{"formula": "cubic Zn4Te3Se", "sg": "P-43m", "xc": "DFT (PBEsol)", "mean electron effective mass [m_e]": 0.08}
{"formula": "monoclinic GeSi2", "sg": "C2/m", "case": "-4.5% biaxial strain in (001), no Poisson relaxation", "xc": "Tersoff (force field)", "energy relative to the unstrained cell [meV/atom]": 65.71, "mean in-plane stress, positive in tension [GPa]": -12.27}
{"formula": "In2SeS", "case": "sheet", "xc": "HSE06 hybrid DFT", "remark": "doubtful", "ionization energy [eV]": 6.76}
{"formula": "Sn2GeSi", "sg": "Pmm2", "case": "+3% biaxial strain in the (001) plane, other dimensions held", "xc": "DFT (PBEsol)", "mean distance to the nearest neighbour [Å]": 2.605, "shortest distance from Sn to its first shell of neighbours [Å]": 2.651, "longest distance from Sn to its first shell of neighbours [Å]": 2.810}
{"formula": "tetragonal Ti2Hf2VN5", "sg": "I4mm", "xc": "RPBE", "remark": "doubtful: it includes the strain energy of another functional's geometry", "formation energy [eV/atom]": -1.35}
{"formula": "trigonal InGaAs2", "sg": "P3m1", "xc": "DFT (PBEsol)", "volume [Å³/atom]": 25.4}
{"formula": "tetragonal CaMnBi2", "sg": "P4/nmm", "xc": "r2SCAN meta-GGA", "remark": "not the ground state", "density of states within about 0.2 eV of the Fermi level [states/eV per atom]": 0.573, "spin polarisation near the Fermi level [%]": -30.00, "largest spin moment on one atom [μB]": 4.032, "observed": "ordered moment 3.68 μB (single crystal, for Mn, 50 K, single-crystal neutron diffraction)"}
{"formula": "Pt2Mo-type VNi2", "sg": "Immm", "case": "pressurized to 3 GPa", "xc": "TPSS", "density of states within about 0.2 eV of the Fermi level [states/eV per atom]": 0.875, "mean Fermi velocity [10⁵ m/s]": 3.427}
{"formula": "Ni2In-type Mn2Sn", "sg": "P63/mmc", "xc": "DFT (PBEsol)", "density [g/cm³]": 8.336, "mean distance to the nearest neighbour [Å]": 2.598, "lattice constant a [Å]": 4.425, "lattice constant c [Å]": 5.369, "mean distance from the Mn site to its first shell of neighbours [Å]": 2.814, "observed": "a = 4.404, c = 5.529 Å (diffraction)"}
{"formula": "tetragonal HfZrC2", "sg": "P4/mmm", "case": "[001] axis strained uniaxially by +0.5%", "xc": "DFT-LDA", "density of states within about 0.2 eV of the Fermi level [states/eV per atom]": 0.146}
{"formula": "monoclinic LuScGa6N8", "sg": "C2/m", "xc": "r2SCAN meta-GGA", "formation energy [eV/atom]": -0.59}
{"formula": "tetragonal Ba2PbSnO6", "sg": "P4/mmm", "case": "(001) in-plane biaxial strain of -1%", "xc": "r2SCAN meta-GGA", "energy relative to the unstrained cell [meV/atom]": 3.141, "mean in-plane stress, positive in tension [GPa]": -3.091}
{"formula": "perovskite BaZrS3", "sg": "Pnma", "case": "+3% biaxial strain in the (100) plane", "xc": "PET-OMAD-S (machine-learned potential)", "energy relative to the unstrained cell [meV/atom]": 10.40, "mean in-plane stress, positive in tension [GPa]": 2.312}
{"formula": "Ruddlesden–Popper Sr3Ti2O7", "sg": "I4/mmm", "case": "-0.8% uniaxial strain along [110]", "xc": "optB88-vdW", "hole mass (harmonic mean over directions) [m_e]": 1.431}
{"formula": "rhombohedral MgCoO2", "sg": "R-3m", "xc": "DFT (PBEsol)", "density [g/cm³]": 5.226, "mean distance to the nearest neighbour [Å]": 2.081, "lattice constant a [Å]": 2.940, "lattice constant c [Å]": 14.68, "mean distance from the Co site to its 6 nearest neighbours [Å]": 2.114}
{"formula": "YNbCoAu", "sg": "Amm2", "xc": "DFT-LDA", "remark": "doubtful: it includes the strain energy of another functional's geometry", "formation energy [eV/atom]": -0.17}
{"formula": "monoclinic GdIrIn4", "sg": "P21/m", "xc": "PBE+U", "volume [Å³/atom]": 23.6}
{"formula": "orthorhombic Ba2YInSe5", "sg": "Cmc21", "case": "(001) in-plane biaxial strain of +1%", "xc": "DFT-LDA", "hole mass (harmonic mean over directions) [m_e]": 0.507}
{"formula": "CrGeTe3", "sg": "R-3", "case": "on the lattice of CrSiTe3", "xc": "TASK", "net magnetic moment [μB/atom]": 0.60, "observed": "unstrained CrGeTe3 (layered van der Waals honeycomb, R-3): saturation moment per atom 0.6 μB (single crystal, 2 K, isothermal magnetization)"}
{"formula": "CuPt-ordered In2PAs", "xc": "GFN1-xTB (tight binding)", "elastic constant C44 [GPa]": 16.81, "Poisson's ratio (Hill average)": 0.355, "Vickers hardness (empirical estimate) [GPa]": 2.914, "longitudinal speed of sound in a polycrystal [km/s]": 4.100, "transverse speed of sound in a polycrystal [km/s]": 1.943, "elastic Debye temperature [K]": 216.3}
{"formula": "GaAlP2", "sg": "P-4m2", "case": "-1.2% biaxial strain in the (110) plane", "xc": "PET-OMAD-S (machine-learned potential)", "volume [Å³/atom]": 20.1}
{"formula": "orthorhombic FeAsO4 (ferric arsenate)", "sg": "Cmcm", "xc": "PET-OMat-S (machine-learned potential)", "shear modulus (Hill average) [GPa]": 52.11, "Young's modulus (Hill average) [GPa]": 129.7, "Poisson's ratio (Hill average)": 0.245, "longitudinal speed of sound in a polycrystal [km/s]": 5.902, "transverse speed of sound in a polycrystal [km/s]": 3.432, "elastic Debye temperature [K]": 492.7}
{"formula": "rhombohedral NaFeO2 (sodium ferrite)", "sg": "R-3m", "case": "[0001] axis strained uniaxially by -0.8%", "xc": "DFT (PBEsol)", "density of states within about 0.2 eV of the Fermi level [states/eV per atom]": 0.796, "mean Fermi velocity [10⁵ m/s]": 0.546, "spin polarisation near the Fermi level [%]": -100, "largest spin moment on one atom [μB]": 0.931, "observed": "unstrained NaFeO2 (β, Pna21): ordered moment 4.2 μB (for Fe, 290 K)"}
{"formula": "tetragonal Ni3IrGe2Si2", "sg": "I4mm", "xc": "DFT (PBE)", "calculated band gap [eV]": 0.00}